Computed values

| Crystal | Symmetry | System | Method | Result | experimental value |
|---|---|---|---|---|---|
| ferroelectric LiNbO3 | R3c | - | DFT-LDA | calculated band gap E$_g$ 3.44 eV | band gap = 4.2 eV (trigonal, single crystal) |
| CdI2-type iridium ditelluride | - | niobium incorporated on the iridium sublattice, 25% Nb substitution | PBE+D3(BJ) | DOS within ~0.4 eV of E$_F$ 0.368 states/eV per atom | - |
| rhombohedral bismuth iron oxide | - | - | AM05 | largest atomic spin magnetic moment 3.635 Bohr magnetons | ordered moment = 3.8 μB (for Fe, approximate) |
| ordered CaInSb$_{0.25}$As$_{0.75}$ | R3m | neutral calcium monovacancy (site 2 of 2), 24-atom supercell, elemental reference states | GGA-PBEsol | defect formation energy 2.84 eV | - |
| CuIr | P4/mmm | - | GGA-PBEsol | ρλ product along [001] 5.399 10⁻¹⁶ Ω m²; ΔH$_{mix}$ from the Fm$\bar{3}$m end members Ir and Cu 282.4 meV atom⁻¹ | - |
| B1 lithium chloride | - | (001) facet, thickness t = 7.7 Å | HSE06@PBE | calculated band gap E$_g$ 7.01 eV | bulk LiCl (rock salt, Fm-3m): band gap = 9.4 eV (mostly low-temperature values) |
| rock-salt tin monocarbide | - | - | PBE+SOC | DOS within ~0.2 eV of E$_F$ 0.411 states/eV per atom; ⟨v$_F$⟩ 6.540 10⁵ m/s | - |
| boron subphosphide | R$\bar{3}$m | (0001) facet, thickness t = 7.9 Å | DFT-LDA | calculated lowest direct bandgap 1.183 eV | - |
| ordered Mg$_{0.25}$Zn$_{0.75}$Te | P$\bar{4}$3m | - | HSE06@PBE | calculated band gap E$_g$ 2.04 eV | Mg0.25Zn0.75Te (alloy, F-43m): band gap = 2.4 eV (UV-vis-NIR transmittance) |
| BiSb$_5$Te$_9$ | Cm | freestanding sheet, N = 2 layers | r2SCAN+D3(BJ) | electron effective mass 0.10 m_e | - |
| dibismuth tritelluride | R$\bar{3}$m | - | PBEsol0 | calculated lowest direct bandgap 1.071 eV | smallest direct gap = 0.18 eV |
| ZrMo2O8 | P-3m1 | - | PBE+D3(BJ) | formation energy from the elements -2.40 eV per atom | - |